Benchmark for LiPd2Si (Fm-3m)

Electron-phonon coupling: calculated: linear response in PBEsol 0.48 | experiment: 0.49 (full Heusler L21, ceramic, by McMillan's formula, heat capacity with McMillan formula)
Lattice constant a: calculated: GGA-PBEsol 5.876 Å; r²SCAN 5.904 Å | experiment: 5.906 Å (Heusler L21, 300 K, powder XRD)
Debye temperature: calculated: GGA-PBEsol 345.4 K; PET-OMAD-S (machine-learned potential) 297.4 K; r²SCAN 346.1 K; AM05 351.8 K | experiment: 230 K (polycrystal, calorimetric, T³ term of the low-temperature heat capacity)